Computed values

r2SCAN meta-GGA gives tetragonal Cu<sub>5</sub>Al<sub>2</sub>Si [I4/mmm, #139] a unit-cell edge length a of 3.776 angstrom, a unit cell dimension c of 13.89 angstrom, a density of 6.707 g/cc, an average nearest-neighbor distance of 2.547 angstrom and a shortest interatomic distance d<sub>min</sub> of 2.540 angstrom.
r2SCAN meta-GGA predicts that the neutral N vacancy (VN) in trigonal Ti<sub>2</sub>N [P-3m1, #164] (cell size N<sub>atoms</sub> = 27) has an average outward displacement of the defect's nearest neighbors of 0.074 angstrom and a largest atomic shift in the host crystal of 0.075 angstrom.
GGA-PBEsol gives the (0 0 1) facet of tetragonal Li<sub>2</sub>O [P4<sub>2</sub>/mnm, #136] (thickness t = 10.7 Å) a valence band maximum below the vacuum level of 4.86 eV.
HSE06 hybrid DFT predicts that a neutral P-on-N antisite (site 5 of 7) in Ga6Al2N7P [P3m1] (48-atom cell, from the pure elements) (remark: doubtful: it includes the strain energy of another functional's geometry) has an E<sub>f</sub> of 2.07 eV.
HSEsol gives a (001) film of CaMgF<sub>4</sub> (around 8 Å in thickness, indices relative to the ordered structure's axes, outermost F exchanged for Br) an electron affinity of 2.14 eV.
r2SCAN+rVV10 predicts that triclinic Sc<sub>4</sub>InGaON<sub>5</sub> [P1, #1] (dopants on nearby sites) has an energy change ΔE on forming the pair from isolated defects of 0.448 eV.
rVV10 predicts that I substituting for Te (ITe) in trigonal Sc<sub>6</sub>RuTe<sub>2</sub> [P31m, #157] (substituted fraction x = 1/6) has a density of electronic states g(E) within roughly 0.4 eV on either side of the Fermi level of 0.966 states/eV per atom.
optB88-vdW gives W2Mo4RuIr [Pmmm] (remark: doubtful: it includes the strain energy of another functional's geometry) a formation energy per atom of -0.01 eV/atom.
HSE06 hybrid DFT predicts that the (10-10) surface of Mg3Y3Pd2Au [P-62m] (19.3 Å film) has a density of electronic states g(E) within roughly 0.2 eV on either side of the Fermi level of 0.676 states/eV per atom.
r2SCAN meta-GGA predicts that the (11-20) facet of C40 VSi<sub>2</sub> [P6<sub>4</sub>22, #181] (thickness t = 7.6 Å) has a density of electronic states g(E) within roughly 0.2 eV on either side of the Fermi level of 0.600 states/eV per atom.
r2SCAN meta-GGA predicts that the (0 0 1) facet of orthorhombic VCoSi [Pnma, #62] (thickness t = 10.1 Å) has a workfunction of 4.33 eV.
PET-OMAD-S (machine-learned potential) predicts that triclinic Hf<sub>2</sub>NbWC<sub>3</sub> [P-1, #2] has an average volume per atom of 12.8 Å^3/atom.
r2SCAN meta-GGA predicts that the (1 1 0) facet of tetragonal Nb<sub>2</sub>MoZn [P4/mmm, #123] (thickness t = 4.6 Å) has a surface energy per unit area of 2.25 J/m^2.
HISS predicts that the (10-11) surface of alpha-Ti [P63/mmc] (15.4 Å film) has a calculated E<sub>g</sub> of 0.00 eV. When bulk Ti (P63/mmc) is measured, the band gap is 0 eV (a metal, no gap).
HSE06 hybrid DFT gives trigonal NbW<sub>3</sub>Mo<sub>2</sub>C<sub>3</sub> [P3m1, #156] a density of electronic states g(E) within roughly 0.4 eV on either side of the Fermi level of 0.356 states/eV per atom.
HISS gives the (0 0 1) facet of monoclinic Ba<sub>2</sub>SnTe<sub>3</sub> [C2/c, #15] (thickness t = 4.5 Å) a calculated lowest direct bandgap of 1.492 eV.
HSE06 hybrid DFT gives the neutral P vacancy (VP) in tetragonal BaAg<sub>6</sub>P<sub>2</sub> [P4/mmm, #123] (36-site supercell, all Δμ = 0 relative to the elemental phases) (remark: doubtful: it includes the strain energy of another functional's geometry) an E<sub>f</sub> of 0.58 eV.
rev-vdW-DF2 predicts that H6SeSBr2 [R3m] (remark: doubtful: it relaxed to a cell whose proportions differ from the given one's by over 8%) has a c<sub>33</sub> of 13.89 GPa, a c<sub>44</sub> of 11.04 GPa, a highest Γ-point phonon frequency of the simulation cell of 2131 cm⁻¹, an energy relative to the composition-weighted average of H<sub>3</sub>SBr and H<sub>3</sub>SeBr in their R3m forms of 0.951 meV atom⁻¹ and a ν<sub>VRH</sub> of 0.281.
SevenNet-l3i5 (machine-learned potential) predicts that cubic Cs<sub>2</sub>TlMnCl<sub>6</sub> [Fm-3m, #225] has a longitudinal sound velocity v<sub>l</sub> (polycrystalline) of 2.912 km s⁻¹, a transverse sound velocity v<sub>t</sub> of the polycrystalline aggregate of 1.446 km s⁻¹ and a θ<sub>D</sub> from elastic constants of 151.7 K.
SCAN+rVV10 gives a neutral Mn-on-Cl antisite in MnN4H8Cl2 [C2/m] (30-atom cell) a total spin moment m<sub>s</sub> of the cell of 14 Bohr magnetons and a largest local spin magnetic moment μ<sub>spin</sub> of 4.519 Bohr magnetons.
SG4 predicts that Bi substituting for Te (BiTe) in orthorhombic AuSbTe<sub>2</sub> [Cmmm, #65] (substituted fraction x = 1/16) (remark: doubtful: it includes the strain energy of another functional's geometry) has an energy of substitution of 0.08 eV.
r2SCAN meta-GGA predicts that the neutral Be vacancy (VBe) (10-fold site) in tetragonal Be<sub>12</sub>Nb [I4/mmm, #139] (Nb-rich environment, 52 atoms per supercell) has an E<sub>f</sub> of 1.76 eV.
HISS gives BaLa2Cu [P-3m1] an average volume per atom of 40.8 Å^3/atom.
rev-vdW-DF2+SOC gives the (11-20) surface of FeCoPt [P-6m2] (4.1 Å film) a density of electronic states g(E) within roughly 0.2 eV on either side of the Fermi level of 0.996 states/eV per atom, a largest local spin magnetic moment μ<sub>spin</sub> of 2.924 Bohr magnetons and a largest single-atom μ<sub>orb</sub> (magnitude) of 0.084 Bohr magnetons.
HSE06 hybrid DFT predicts that tetragonal Rh<sub>6</sub>Mg<sub>4</sub>InGa [I4/mmm, #139] has a density of electronic states g(E) within roughly 0.4 eV on either side of the Fermi level of 0.298 states/eV per atom and an energy relative to the composition-weighted average of Rh<sub>3</sub>Mg<sub>2</sub>In and Rh<sub>3</sub>Mg<sub>2</sub>Ga in their P4/mmm forms of 17.63 meV atom⁻¹.
HSEsol gives the (100) surface of CaMgBi [I4/mmm] (4.5 Å film) (remark: doubtful: this k-mesh is coarse for a metal) a valence band maximum below the vacuum level of 3.70 eV.
r2SCAN meta-GGA gives a (001) film of CaCrO3 (about 8 Å thick) (remark: not the ground state) a workfunction of 5.24 eV.
MACE-MPA-0 (machine-learned potential) gives tetragonal Nb<sub>5</sub>S<sub>2</sub> [I4/mmm, #139] a lowest ω<sub>opt</sub>(Γ) (< 0 if imaginary) of 45.60 cm⁻¹.
r2SCAN+rVV10 predicts that a sheet of rhombohedral GeSbTe<sub>3</sub> [R3m, #160] (1-layer) (remark: doubtful) has a density of electronic states g(E) within roughly 0.2 eV on either side of the Fermi level of 0.425 states/eV per atom.
r2SCAN meta-GGA predicts that Ir substituting for Co (IrCo) in orthorhombic LaCoAl [Pbcm, #57] (substituted fraction x = 1/8) has a density of electronic states g(E) within roughly 0.4 eV on either side of the Fermi level of 0.681 states/eV per atom.
PET-MAD-S 1.6 (machine-learned potential) predicts that Ti6GaN [R-3] has an average volume per atom of 15.3 Å^3/atom.
HSE06+D3(BJ) predicts that Sn substituting for In (SnIn) in trigonal InSiTe<sub>3</sub> [P-31m, #162] (substituted fraction x = 1/6) has a calculated gap between the highest occupied and lowest unoccupied levels of 0.000 eV.